When ZnScInSSe3 (P1) is calculated with DD-r2SCANH, the theoretical band gap is 3.4 eV.

We ran hybrid DFT (HSE06) on YLu3Zr2P6 (Amm2) (under biaxial strain of +1.5% in the (010) plane, other dimensions fixed) and found that its theoretical band gap is 0.0 eV.

We ran hybrid DFT (HSE06) on YAgTe2 (P2_12_12_1) and found that its theoretical band gap is 1.3 eV.

We ran DFT-LDA on GaBP2 (R3m) ((0001) plane strained biaxially by +2%) and found that its theoretical band gap is 0.5 eV.

We ran SCAN on Ba3Sc4O9 (R-3m) and found that its theoretical band gap is 4.0 eV.

We ran DFT (PBEsol) on K2IBr3 (C2/m) and found that its theoretical band gap is 1.9 eV.

When TiMoSiGe (Pmm2) is calculated with DFT (PBEsol), the theoretical band gap is 0.0 eV.

We ran hybrid DFT (HSE06) on ordered Hf0.5Zr0.5GeO4 (Cm) (same cell size and shape as HfTiGe2O8) and found that its theoretical band gap is 5.9 eV.

When LaYNb2O8 (I-4) is calculated with DFT-LDA, the theoretical band gap is 3.9 eV.

We ran hybrid DFT (HSE06) on ordered Si0.5Sn0.5 (P3m1) ((10-10) plane strained biaxially by +1.2%) and found that its theoretical band gap is 0.0 eV.

We ran hybrid DFT (HSE06) on TiNbSi (P4/nmm) and found that its theoretical band gap is 0.0 eV.

We ran evGW0@r2SCAN on BaAu2P4 (Fddd) (-1% biaxial strain in the (010) plane) (remark: doubtful: the k-points may have missed a band edge, or a crossing of bands) and found that its theoretical band gap is 0.7 eV.

We ran r2SCAN+SOC on Sr2SnPbSi (Pm) (+1.2% biaxial strain in the (010) plane) and found that its theoretical band gap is 0.0 eV.

We ran hybrid DFT (HSE06) on zinc-blende BeS (F-43m) (+2% biaxial strain in the (110) plane) and found that its theoretical band gap is 4.1 eV. In the lab, unstrained BeS (F-43m) shows a band gap of 5.5 eV.

We ran LDA (VWN) on TaWSe3Te (P3m1) (+3% biaxial strain in the (0001) plane) and found that its theoretical band gap is 0.0 eV.

When Sb2SSeTe (P2_1/m) ((010) plane strained biaxially by +3%) is calculated with r2SCAN+D3(BJ), the theoretical band gap is 0.5 eV.

We ran hybrid DFT (HSE06) on AlBN2 (R3m) and found that its theoretical band gap is 4.5 eV.

We ran vdW-DF3-opt2 on monoclinic NiP2 (C2/c) and found that its theoretical band gap is 0.4 eV. As measured, it has an optical gap of 0.73 eV (298 K).

We ran HSE12 on InGaS2 (R3m) (+1% uniaxial strain along [0001], other dimensions held) and found that its theoretical band gap is 2.4 eV.

We ran LAK on Cs4AuHCl2 (P2/m) (uniaxial strain ∥ [010]: +1.5%) and found that its theoretical band gap is 2.6 eV.

When MgSnAsSb (R3m) is calculated with DFT (r2SCAN), the theoretical band gap is 0.4 eV.

When NiCu2Sn4 (C2/m) is calculated with hybrid DFT (HSE06), the theoretical band gap is 0.0 eV.

We ran hybrid DFT (HSE06) on AgGaO2 (C2/m) and found that its theoretical band gap is 2.0 eV. In experiments on AgGaO2 (β, cristobalite type), the band gap is 2.18 eV.

When fcc Cu (uniaxial strain ∥ [001]: +2%) is calculated with hybrid DFT (HSE06), the theoretical band gap is 0.0 eV. Experimentally, unstrained Cu (Fm-3m) has a band gap of 0 eV (a metal, no gap).

When cubic ZrC (uniaxial strain ∥ [111]: -2%) is calculated with hybrid DFT (HSE06), the theoretical band gap is 0.0 eV.

When Sc2HfN3 (P-3m1) is calculated with DFT (PBEsol), the theoretical band gap is 0.0 eV.

We ran DFT-LDA on ScBrI2 (C2/m) (3 GPa) and found that its theoretical band gap is 0.9 eV.

We ran hybrid DFT (HSE06) on YAlO3 (Imma) (-3% uniaxial strain along [100]) and found that its theoretical band gap is 6.0 eV.

We ran hybrid DFT (HSE06) on LaY2InN (P4/mmm) and found that its theoretical band gap is 0.0 eV.

We ran DFT (PBEsol) on CdHg2STe2 (P3m1) and found that its theoretical band gap is 0.0 eV.

We ran DD-RSH-CAM on CaOBr (C2/m) and found that its theoretical band gap is 6.6 eV.

When TaNbV3 (Cm) (3 GPa) is calculated with optB86b-vdW, the theoretical band gap is 0.0 eV.